{"compound": "CsK3S6", "space_group": "Cm", "method": "PET-OMAD-S+D3(BJ) (machine-learned potential)", "energy of formation [eV per atom]": -1.0}
{"compound": "AlK₂F₅", "space_group": "P4/mmm", "method": "PBEsol", "energy of formation [eV per atom]": -3.3}
{"compound": "In₄Sb₃N", "space_group": "P-43m", "method": "PBEsol", "energy of formation [eV per atom]": 0.1}
{"compound": "Bi₂AuAgSr₂", "space_group": "P-6m2", "method": "PBE", "energy of formation [eV per atom]": -0.7}
{"compound": "GaIn₂As₂Sb", "space_group": "Imm2", "method": "r2SCAN+D3(BJ)", "remark": "doubtful: it includes the strain energy of another functional's geometry", "energy of formation [eV per atom]": -0.3}
{"compound": "ordered InP₀.₅Sb₀.₅", "space_group": "R3m", "method": "PBE", "energy of formation [eV per atom]": -0.1}
{"compound": "NiCo₄Fe₅", "space_group": "P4/mmm", "method": "PBE+D2", "remark": "doubtful: it includes the strain energy of another functional's geometry", "energy of formation [eV per atom]": 0.0}
{"compound": "NbNaO₃", "space_group": "R3c", "method": "PBE", "energy of formation [eV per atom]": -2.6, "experiment": "NbNaO3 (orthorhombic perovskite, Pbcm): formation enthalpy = -1299 kJ/mol, or -2.692 eV/atom (powder, 298 K, oxide melt solution calorimetry with thermochemical cycle)"}
{"compound": "Pd₂TiTe₄Se₂", "space_group": "P3m1", "method": "PBE", "remark": "doubtful: it includes the strain energy of another functional's geometry", "energy of formation [eV per atom]": -0.4}
{"compound": "Bi2Te2Se", "space_group": "R-3m", "system": "sheet, 1 layer", "method": "PBE+D3(BJ)", "energy of formation [eV per atom]": -0.2}
{"compound": "ordered Hf₀.₅Ti₀.₅WO₄", "space_group": "Cmmm", "method": "PBE", "remark": "doubtful: it includes the strain energy of another functional's geometry", "energy of formation [eV per atom]": -2.6}
{"compound": "ZrHf₂S₄Se₂", "space_group": "C2/m", "method": "LDA", "energy of formation [eV per atom]": -1.6}
{"compound": "OsSe2", "space_group": "Pnnm", "method": "PW91", "remark": "doubtful: it includes the strain energy of another functional's geometry", "energy of formation [eV per atom]": -0.2, "experiment": "OsSe2 (cubic, Pa-3): formation enthalpy = -120.1 kJ/mol, or -0.4149 eV/atom (298 K)"}
{"compound": "Sb₂Se₃", "space_group": "Pnma", "method": "r2SCAN+D3(BJ)", "remark": "doubtful: it includes the strain energy of another functional's geometry", "energy of formation [eV per atom]": -0.3, "experiment": "formation enthalpy = -127.7 kJ/mol (298 K)"}
{"compound": "ordered Hf₀.₅Zr₀.₅SeTe", "space_group": "P2/m", "method": "PBE", "remark": "doubtful: it includes the strain energy of another functional's geometry", "energy of formation [eV per atom]": -1.1}
{"compound": "CdMg₂K₃F₉", "space_group": "P-3m1", "method": "r2SCAN", "energy of formation [eV per atom]": -3.3}
{"compound": "ordered W₀.₇₅Mo₀.₂₅Te₂", "space_group": "Pm", "method": "PBE+D3(BJ)", "energy of formation [eV per atom]": -0.1}
{"compound": "CrB-type VB", "space_group": "Cmcm", "method": "MACE-MPA-0 (machine-learned potential)", "energy of formation [eV per atom]": -0.8, "experiment": "formation enthalpy = -138.49 kJ/mol (298 K)"}
{"compound": "ordered Sn₀.₅Ge₀.₅Sb₂Te₄", "space_group": "C2/m", "method": "PET-MAD-S 1.6 (machine-learned potential)", "remark": "doubtful: it includes the strain energy of another functional's geometry", "energy of formation [eV per atom]": -0.1}
{"compound": "AlAsO₄", "space_group": "P3₁21", "method": "LDA", "remark": "doubtful: it includes the strain energy of another functional's geometry", "energy of formation [eV per atom]": -2.2, "experiment": "formation enthalpy = -1431.1 kJ/mol (298.15 K)"}
{"compound": "ordered Cd₀.₅Zn₀.₅Cl₂", "space_group": "C2/m", "method": "PBE+D3(BJ)", "energy of formation [eV per atom]": -1.2}
{"compound": "ReMoS₂Se₂", "space_group": "P2₁/m", "method": "PBE+D3(BJ)", "energy of formation [eV per atom]": -0.6}
{"compound": "Ti₂TaHfGe₄Si₄", "space_group": "C222", "method": "PBEsol", "energy of formation [eV per atom]": -0.5}
{"compound": "HfPt2Se3S2Te", "space_group": "Cm", "method": "PBE+D3(BJ)", "energy of formation [eV per atom]": -0.6}